{"compound": "Ge3La2Ni", "space_group": "Pmm2", "method": "HSE06 hybrid DFT", "volume per atom [Å3/atom]": 22.1}
{"compound": "L12 Ir3Ti", "method": "r2SCAN meta-GGA", "volume per atom [Å3/atom]": 14.3, "experiment": "volume 14.36 Å³/atom (diffraction)"}
{"compound": "HfInNbZn", "space_group": "P4mm", "method": "DFT (PBEsol)", "volume per atom [Å3/atom]": 18.1}
{"compound": "AlGaN2", "space_group": "Cmmm", "method": "DFT-LDA", "volume per atom [Å3/atom]": 11.1}
{"compound": "Co2MgMn", "space_group": "P4/mmm", "system": "(001) biaxial strain, ε = -2.25%", "method": "PET-OMat-S (machine-learned potential)", "volume per atom [Å3/atom]": 12.3}
{"compound": "ZnV2O6", "space_group": "Amm2", "system": "at 4 GPa", "method": "MACE-MPA-0 (machine-learned potential)", "volume per atom [Å3/atom]": 14.9, "experiment": "ZnV2O6 (C2) at ambient pressure: volume 11.07 Å³/atom (diffraction)"}
{"compound": "AuPdZn", "space_group": "Cm", "system": "(001) biaxial strain, ε = -1.5%", "method": "HSEsol", "volume per atom [Å3/atom]": 14.7}
{"compound": "SbTeBr", "space_group": "P21/m", "method": "DFT-LDA", "volume per atom [Å3/atom]": 32.3}
{"compound": "Ga2InSi3Sr6", "space_group": "C2", "method": "MACE-MPA-0 (machine-learned potential)", "volume per atom [Å3/atom]": 30.3}
{"compound": "AlB4P4Sb", "space_group": "I-4", "method": "r2SCAN meta-GGA", "volume per atom [Å3/atom]": 14.4}
{"compound": "Ru2Si", "space_group": "Fm-3m", "system": "at 12 GPa", "method": "CHGNet 0.3.0 (machine-learned potential)", "volume per atom [Å3/atom]": 14.5}
{"compound": "B1 yttrium monoarsenide", "method": "PET-OMAD-S (machine-learned potential)", "volume per atom [Å3/atom]": 23.8, "experiment": "volume 24.21 Å³/atom (diffraction)"}
{"compound": "AgAsCa", "space_group": "F-43m", "method": "WC", "volume per atom [Å3/atom]": 22.6, "experiment": "AgAsCa (P-62m): volume 21.32 Å³/atom (diffraction)"}
{"compound": "TiCuSiP", "space_group": "P4/nmm", "method": "DFT (PBEsol)", "volume per atom [Å3/atom]": 13.3}
{"compound": "AlOPTe3", "space_group": "P1", "method": "mBEEF", "volume per atom [Å3/atom]": 31.1}
{"compound": "AlCaMg", "space_group": "P-62m", "method": "PET-OMat-S (machine-learned potential)", "volume per atom [Å3/atom]": 25.8}